Simulation summary

| Crystal | Symmetry | Case | experiment | Method | Remark | Atomic volume [A^3/atom] |
|---|---|---|---|---|---|---|
| monoclinic Ag | C2/m | -1.2% isotropic strain within the (001) plane | unstrained Ag (Fm-3m): volume = 17.05 Å³/atom (293 K, diffraction) | EAM (force field) | doubtful | 17 |
| zinc-blende InP | F-43m | - | volume = 25.03 Å³/atom (diffraction) | PET-OMat-S (machine-learned potential) | - | 26 |
| hexagonal SnC | P-6m2 | - | - | rev-vdW-DF2 | - | 19 |
| tetragonal Ba2HgZnO4 | P4/mmm | -1% isotropic strain within the (001) plane | - | PBE | - | 19 |